{"formula": "HfZrS₂", "sg": "Pmma", "xc": "DFT (r2SCAN)", "density [g/cm³]": 8.024, "mean distance to the nearest neighbour [Å]": 2.613, "lattice constant a [Å]": 7.049, "lattice constant b [Å]": 3.356, "lattice constant c [Å]": 5.841, "mean distance from the Hf site to its 6 nearest neighbours [Å]": 2.610}
{"formula": "AlB2NSb2", "sg": "P3m1", "xc": "hybrid DFT (HSE06)", "density of states within about 0.2 eV of the Fermi level [states/eV per atom]": 0.032, "shear modulus (Hill average) [GPa]": 80.56, "Young's modulus (Hill average) [GPa]": 196.7, "elastic constant C11 [GPa]": 244.7, "elastic constant C12 [GPa]": 62.20, "elastic constant C13 [GPa]": 40.71}
{"formula": "WSe₂ (tungsten(IV) selenide)", "sg": "P-6m2", "case": "at 1 gigapascals", "xc": "HSEsol", "calculated smallest direct gap [eV]": 1.960, "measured": "WSe2 (P63/mmc) at ambient pressure: smallest direct gap = 1.62 eV (300 K, piezoreflectance)"}
{"formula": "Ga₄Al₄TeSe₇", "sg": "P3m1", "case": "(0001) in-plane biaxial strain of +0.75%", "xc": "r2SCAN+D3(BJ)", "volume [Å³/atom]": 25.6}
{"formula": "Al3Ga5C6", "sg": "Pm", "xc": "DFT (r2SCAN)", "lattice constant a [Å]": 5.829, "lattice constant b [Å]": 3.365, "lattice constant c [Å]": 8.762, "density [g/cm³]": 4.971, "mean distance to the nearest neighbour [Å]": 1.987, "β of the conventional cell [°]": 102.8}
{"formula": "Cd₃ZnHg₂O₆", "sg": "C2/m", "case": "C2/m configuration, 33% heteroatomic pairs", "xc": "r2SCANh", "calculated band gap [eV]": 1.37}
{"formula": "YAuO₂", "sg": "P6₃/mmc", "case": "(0001) in-plane biaxial strain of +0.5%", "xc": "DFT-PBEsol", "lattice constant a [Å]": 3.551, "lattice constant c [Å]": 11.92, "density [g/cm³]": 8.110, "mean distance to the nearest neighbour [Å]": 2.071, "shortest distance from Au to its first shell of neighbours [Å]": 2.005, "longest distance from Au to its first shell of neighbours [Å]": 2.005}
{"formula": "AlS₂", "sg": "P-1", "xc": "DFT (LDA)", "remark": "doubtful: it includes the strain energy of another functional's geometry", "formation energy [eV/atom]": -0.85}